DFT results

* HfSrO3 (#167): HSE06 calculated band gap 5.81 eV; vs experimental value: HfSrO3 (cubic perovskite, Pm-3m): band gap 6.1 eV
* GeSn4C (#8), at 3 GPa: HSE06 calculated band gap 0.00 eV
* Cr5V3 (#123): HISS+SOC calculated band gap 0.00 eV
* rhombohedral TiBaO3 (#160), under biaxial strain of +0.8% in the (11-20) plane: HSE06 calculated band gap 4.04 eV; vs experimental value: unstrained TiBaO3 (tetragonal, P4mm): band gap 3.3 eV
* Sc2S (#129), under biaxial strain of +1.5% in the (100) plane: vdW-DF2 calculated band gap 0.00 eV
* ordered Pd4Te0.5S0.5 (#81), under biaxial strain of -1.6% in the (001) plane: HSE12s calculated band gap 0.00 eV
* InAl4As4Sb (Imm2): LDA calculated band gap 0.87 eV
* Pt2Ru (#12): BEEF-vdW calculated band gap 0.00 eV
* Cd4BeTe5 (#82), at 2 GPa: r2SCAN calculated band gap 1.73 eV
* Cu2GeO2 (#15): r2SCAN calculated band gap 1.41 eV
* Mo3Ti5 (#25): HSE06 calculated band gap 0.00 eV; vs experimental value: Ti0.625Mo0.375 (alloy, bcc, Im-3m): band gap 0 eV (a metal, no gap)
* CoK2O2F (#164): BEEF-vdW calculated band gap 0.93 eV
* β-TeO3, (11-20) in-plane biaxial strain of -4.5%, no out-of-plane cell relaxation: HSE06 calculated band gap 3.57 eV; vs experimental value: unstrained TeO3 (VF3-type rhombohedral (phase I, beta-TeO3), R-3c): band gap 3.25 eV (powder)
* YTeH (#187), -3.6% strain along the [0001] axis, no transverse cell relaxation: r2SCAN calculated band gap 1.68 eV
* Al3Ga2P4As (#44), at 4 GPa: evGW0@r2SCAN calculated band gap 2.10 eV
* Ga5As4P (Imm2): SCAN+rVV10 calculated band gap 1.00 eV; vs experimental value: Ga5As4P (alloy, F-43m): band gap 1.62 eV (300 K)
* Zn5Se3STe (#8): HSE06 calculated band gap 2.07 eV
* lime (CaO): MN15-L calculated band gap 4.30 eV; vs experimental value: band gap 7.0 eV
* Ga7NP3As3 (#160): HSE06 calculated band gap 0.00 eV
* NbRh3 (Pm-3m), -3% biaxial strain in the (110) plane: HSE06 calculated band gap 0.00 eV
* CdCa4 (#87): PBEsol calculated band gap 0.00 eV
* InCu4Sc (#216), +2.4% strain along the [001] axis, no transverse cell relaxation: HSE06 calculated band gap 0.00 eV
* Be3HgS2Se2 (#25): HSE06 calculated band gap 2.41 eV
* V2PbSrO8 (#147), using the SrGeV2O8 cell parameters: CAM-B3LYP+SOC calculated band gap 7.27 eV
* Cu2SiS2Se (#44): HSE06 calculated band gap 1.31 eV
* InPtHfLi (#216), using the LiHfPtAl cell parameters: r2SCAN calculated band gap 1.53 eV
* Fe3Ge (Fm-3m), +1.2% uniaxial strain along [111]: WC calculated band gap 0.00 eV
* Ga3RuMg2 (#166), under biaxial strain of -1% in the (0001) plane: PBEsol calculated band gap 0.00 eV
* Ba (Im-3m), +3% biaxial strain in the (001) plane: HSEsol calculated band gap 0.00 eV; vs experimental value: unstrained Ba (Im-3m): band gap 0 eV (a metal, no gap)
* Zn7S3Te4 (#44): r2SCAN calculated band gap 1.13 eV
* Ag2Ca3Ge (#123): PBEsol calculated band gap 0.00 eV
* Sr2SeH2 (#139), strained +4.5% in shear between [110] and [001]: LDA calculated band gap 2.10 eV